First-principles data

[r2SCAN+D3(BJ)] HfS3 (P21/m, monoclinic): volume = 20 Å³/atom
[HSE06+D3(BJ)] AsS2 (R-3m, rhombohedral): theoretical band gap = 0.0 eV
[PBEsol] Sc6AlGaO (P42/mmc, tetragonal): bulk modulus = 86 GPa
[SevenNet-l3i5 (machine-learned potential)] CdCoO2 (P4/nmm, tetragonal) (remark: not the ground state): bulk modulus = 147 GPa
[PET-OMat-S (machine-learned potential)] MoCr2C (Cmcm, orthorhombic): lowest optical phonon at the zone centre (negative if imaginary) = 154.9 cm⁻¹
[PET-OMat-S+D3(BJ) (machine-learned potential)] CsKTeF6 (P312, trigonal): volume = 24 Å³/atom
[PBEsol+DMFT] Co2AlSn2 (P-3m1, trigonal): largest lasting moment of a d shell in the paramagnet = 0.082 μB, largest instantaneous moment of a d shell = 1.323 μB, mass enhancement of the quasiparticles = 1.290
[PBEsol] MgTa5O12 (C2): density of states within about 0.4 eV of the Fermi level = 0.180 states/eV per atom
[r2SCAN] Au (Fm-3m, cubic): volume = 18 Å³/atom; vs experimental value: volume 16.96 Å³/atom (diffraction)
[PBEsol] CsTaSb2O8 (C2/m, monoclinic), in the unit cell of CsTaAs2O8: onset of strong absorption (10 per μm) = 3.169 eV, reflectance at 589 nm = 13.24 %, refractive index at 589 nm = 2.144, extinction coefficient at 589 nm = 0.000, refractive index at 193 nm = 1.623, extinction coefficient at 193 nm = 1.045
[HSE06+BSE] CaBi2TiO6 (R3, rhombohedral), under 8 GPa pressure: binding energy of the lowest direct exciton = 0.399 eV, energy of the lowest bright exciton = 3.758 eV, refractive index at 589 nm with excitons = 2.685
[r2SCAN+rVV10] Nb2Se (P4/nmm), +2% biaxial strain in the (001) plane: density of states within about 0.2 eV of the Fermi level = 0.559 states/eV per atom
[rev-vdW-DF2] HfPtS3Te (P3m1, trigonal): volume = 23 Å³/atom
[SevenNet-l3i5 (machine-learned potential)] Fe7Pd9 (I4/mmm, tetragonal), -0.5% biaxial strain parallel to (110) (remark: not the ground state; doubtful: it relaxed to a cell whose proportions differ from the given one's by over 8%): volume = 14 Å³/atom
[r2SCAN] Mg2Nb2Sc (I4/mmm, tetragonal): volume = 20 Å³/atom
[AK13] ordered GaSe0.75S0.25 (P63mc, hexagonal), under 6 GPa pressure: theoretical smallest direct gap = 2.314 eV
[r2SCAN] GeTiO3 (Pm-3m, cubic): mean electron effective mass = 0.29 m_e
[PBEsol] Pt12CuNi2 (I4/m, tetragonal): density = 19.60 g/cm³, mean distance to the nearest neighbour = 2.680 Å, lattice constant a = 6.076 Å, lattice constant c = 11.57 Å, mean distance from the Cu site to its 12 nearest neighbours = 2.719 Å
[TPSS] ordered Ba0.5Ca0.5RuO3 (P3m1, trigonal) (remark: doubtful: it includes the strain energy of another functional's geometry): formation energy = -1.8 eV/atom
[r2SCAN] ordered Zr2Al0.5In0.5 (Pmma, orthorhombic): density of states within about 0.4 eV of the Fermi level = 0.916 states/eV per atom, energy relative to the P-6m2 order = -0.841 meV/atom
[PBEsol] CdAsP (R3m, rhombohedral): shear modulus (Hill average) = 11.21 GPa, Young's modulus (Hill average) = 31.29 GPa, elastic constant C11 = 81.57 GPa, elastic constant C12 = 52.04 GPa, elastic constant C13 = 38.13 GPa, elastic constant C33 = 51.48 GPa
[r2SCAN] HgTe (F-43m), -3% biaxial strain in the (110) plane, other dimensions held: energy relative to the unstrained cell = 19.52 meV/atom, mean in-plane stress, positive in tension = -3.122 GPa
[r2SCAN] YNiSb (F-43m, cubic), +1.6% biaxial strain parallel to (001) (remark: doubtful: the gap is so narrow that the bands may be inverted): mean electron effective mass = 0.79 m_e
[r2SCAN] Ba3LaCu4 (P4/mmm, tetragonal): formation energy = 0.0 eV/atom